Simulation summary

When Mn₂Os in Pnma is calculated with DFT-r2SCAN, the largest local moment is 3.42 Bohr magnetons, the spontaneous magnetization is 0.00 T, the abs((N_↑ − N_↓)/(N_↑ + N_↓)) at EF is 0.0 % and the energy by which FM order is favored over the best competing order is -286 meV per magnetic atom. When FeNiAs₄ in P2/m is calculated with DFT-r2SCAN, the largest local moment is 0.98 Bohr magnetons, the spontaneous magnetization is 0.00 T, the abs((N_↑ − N_↓)/(N_↑ + N_↓)) at EF is 0.0 % and the energy by which FM order is favored over the best competing order is -6 meV per magnetic atom. When Mn₃S₁₆ in P1̄ is calculated with DFT-PBE, the largest local moment is 2.71 Bohr magnetons, the spontaneous magnetization is 0.00 T and the energy by which FM order is favored over the best competing order is -8 meV per magnetic atom. When Er11Au3 in Pnma is calculated with DFT-r2SCAN (remark: 4f moments left out; the magnetic order is undecided), the largest local moment is 0.27 Bohr magnetons, the spontaneous magnetization is 0.07 T and the abs((N_↑ − N_↓)/(N_↑ + N_↓)) at EF is 23 %. We ran DFT-r2SCAN on GdCo₃Be₂ in P6/mmm and found that its largest local moment is 7.27 Bohr magnetons, its spontaneous magnetization is 0.74 T, its abs((N_↑ − N_↓)/(N_↑ + N_↓)) at EF is 19 % and its energy by which FM order is favored over the best competing order is -69 meV per magnetic atom. We ran DFT-PBE on LiFeSiO₄ in Pc and found that its largest local moment is 3.58 Bohr magnetons, its spontaneous magnetization is 0.00 T and its energy by which FM order is favored over the best competing order is -23 meV per magnetic atom. We ran DFT-r2SCAN on MoCoP in Pnma and found that its largest local moment is 0.38 Bohr magnetons, its spontaneous magnetization is 0.04 T, its abs((N_↑ − N_↓)/(N_↑ + N_↓)) at EF is 38 % and its energy by which FM order is favored over the best competing order is 3 meV per magnetic atom. When GdPt₅ in F4̄3m is calculated with DFT-r2SCAN (remark: the magnetic order is undecided), the largest local moment is 7.04 Bohr magnetons, the spontaneous magnetization is 0.79 T, the abs((N_↑ − N_↓)/(N_↑ + N_↓)) at EF is 4 % and the energy by which FM order is favored over the best competing order is 2 meV per magnetic atom. When NaCrSe₂ in R3̄m is calculated with r²SCAN+rVV10 (remark: the magnetic order is undecided), the largest local moment is 2.96 Bohr magnetons, the spontaneous magnetization is 0.43 T and the energy by which FM order is favored over the best competing order is 0.0 meV per magnetic atom. Measurements on it find an ordered moment of 2.36 μB (for Cr, powder neutron diffraction) and a saturation moment per atom of 0.75 μB (single crystal, in a saturating field, 2 K, SQUID magnetometry). We ran DFT-r2SCAN on NaCuFe₂Te₄ in Cm and found that its largest local moment is 3.37 Bohr magnetons, its spontaneous magnetization is 0.00 T and its energy by which FM order is favored over the best competing order is -310 meV per magnetic atom. When AlCr₃O₆ in C2 is calculated with r²SCAN+U, the largest local moment is 2.40 Bohr magnetons, the spontaneous magnetization is 0.00 T and the energy by which FM order is favored over the best competing order is -46 meV per magnetic atom. We ran DFT-r2SCAN on Li₂MnReO₆ in R3̄ and found that its largest local moment is 3.66 Bohr magnetons, its spontaneous magnetization is 0.00 T and its energy by which FM order is favored over the best competing order is -57.5 meV per magnetic atom. When Ni₂FeSbO₆ in R3 is calculated with r²SCAN+U, the largest local moment is 3.97 Bohr magnetons, the spontaneous magnetization is 0.00 T and the energy by which FM order is favored over the best competing order is -29 meV per magnetic atom. We ran r²SCAN+U on LiNiO₂ in I4₁/amd and found that its largest local moment is 0.98 Bohr magnetons, its spontaneous magnetization is 0.00 T and its energy by which FM order is favored over the best competing order is -7 meV per magnetic atom. When CsCuFeF6 in C2/c is calculated with r²SCAN+U, the largest local moment is 4.03 Bohr magnetons, the spontaneous magnetization is 0.00 T and the energy by which FM order is favored over the best competing order is -38 meV per magnetic atom. We ran DFT-r2SCAN on Sr₄Ni₂O₃(PO₄)₂ in R3̄m and found that its largest local moment is 1.47 Bohr magnetons, its spontaneous magnetization is 0.00 T and its energy by which FM order is favored over the best competing order is -253 meV per magnetic atom. We ran r²SCAN+rVV10 on NaMnSb in Pnma and found that its largest local moment is 4.20 Bohr magnetons, its spontaneous magnetization is 0.00 T and its energy by which FM order is favored over the best competing order is -242 meV per magnetic atom. Experimentally, NaMnSb (PbFCl type, P4/nmm) has an ordered moment of 4.08 μB (for Mn, extrapolated to 0 K). We ran DFT-PBE on CrS₂ in P2/c and found that its largest local moment is 1.80 Bohr magnetons, its spontaneous magnetization is 0.00 T and its energy by which FM order is favored over the best competing order is -73 meV per magnetic atom. When MnPdAs in Pnma is calculated with DFT-r2SCAN, the largest local moment is 4.08 Bohr magnetons, the spontaneous magnetization is 0.97 T and the abs((N_↑ − N_↓)/(N_↑ + N_↓)) at EF is 89 %. When Eu₆N₃Br₂F in P3̄m1 is calculated with r²SCAN+rVV10 (remark: the magnetic order is undecided), the largest local moment is 6.65 Bohr magnetons, the spontaneous magnetization is 0.67 T, the abs((N_↑ − N_↓)/(N_↑ + N_↓)) at EF is 24 % and the energy by which FM order is favored over the best competing order is 0.0 meV per magnetic atom. When CaRe2O6 in Pmc21 is calculated with DFT-r2SCAN (remark: the magnetic order is undecided), the largest local moment is 0.17 Bohr magnetons, the spontaneous magnetization is 0.00 T, the abs((N_↑ − N_↓)/(N_↑ + N_↓)) at EF is 0.0 % and the energy by which FM order is favored over the best competing order is -1 meV per magnetic atom. We ran DFT-PBE on Y₄UIr in P4/mcc and found that its largest local moment is 2.66 Bohr magnetons, its spontaneous magnetization is 0.00 T, its abs((N_↑ − N_↓)/(N_↑ + N_↓)) at EF is 0.0 % and its energy by which FM order is favored over the best competing order is -12 meV per magnetic atom. When K13Fe4O17 in P-1 is calculated with DFT-r2SCAN, the largest local moment is 2.06 Bohr magnetons, the spontaneous magnetization is 0.22 T and the energy by which FM order is favored over the best competing order is 1 meV per magnetic atom. When YMnNi₂Al₂ in P6/mmm is calculated with DFT-PBE, the largest local moment is 2.91 Bohr magnetons, the spontaneous magnetization is 0.35 T, the abs((N_↑ − N_↓)/(N_↑ + N_↓)) at EF is 4 % and the energy by which FM order is favored over the best competing order is 47 meV per magnetic atom.